With r2SCAN+U, we obtain for SrBi3Fe3TiO12 [R3] a largest atom-resolved magnetic moment of 3.95 μB, a magnetisation μ_0M of 0.00 T and an energy gain of the FM state over the most stable alternative spin configuration of -147 meV per magnetic atom. Calculations on hexagonal K2MnF6 with HSE06 (remark: the magnetic order is undecided) yield a largest atom-resolved magnetic moment of 2.52 μB, a magnetisation μ_0M of 0.26 T and an energy gain of the FM state over the most stable alternative spin configuration of 0.0 meV per magnetic atom. Calculations on Fe3Ni13 [Im-3m] with r2SCAN yield a largest atom-resolved magnetic moment of 3.16 μB, a magnetisation μ_0M of 1.25 T, a spin polarization ratio at the Fermi energy (absolute value) of 61 % and an energy gain of the FM state over the most stable alternative spin configuration of 66 meV per magnetic atom. With r2SCAN+U, we obtain for pyrochlore Mn2In2O7 a largest atom-resolved magnetic moment of 2.68 μB, a magnetisation μ_0M of 0.61 T and an energy gain of the FM state over the most stable alternative spin configuration of 13 meV per magnetic atom. Calculations on Ba8Mn8O21 [Pm] with r2SCAN+U yield a largest atom-resolved magnetic moment of 3.19 μB, a magnetisation μ_0M of 0.00 T and an energy gain of the FM state over the most stable alternative spin configuration of -71 meV per magnetic atom. With r2SCAN, we obtain for Ni8Si [I4/mmm] a largest atom-resolved magnetic moment of 0.58 μB, a magnetisation μ_0M of 0.49 T, a spin polarization ratio at the Fermi energy (absolute value) of 46 % and an energy gain of the FM state over the most stable alternative spin configuration of 25 meV per magnetic atom. Calculations on Sr2CuTeO6 [I4/m] with r2SCAN+U yield a largest atom-resolved magnetic moment of 0.73 μB, a magnetisation μ_0M of 0.00 T and an energy gain of the FM state over the most stable alternative spin configuration of -3 meV per magnetic atom. As measured, it has an ordered moment of 0.69 μB (for Cu, at 1.5 K, by neutron diffraction). Calculations on Ca5Sb3 [P6_3/mcm] with r2SCAN (remark: the magnetic order is undecided) yield a largest atom-resolved magnetic moment of 0.07 μB, a magnetisation μ_0M of 0.04 T and a spin polarization ratio at the Fermi energy (absolute value) of 22 %.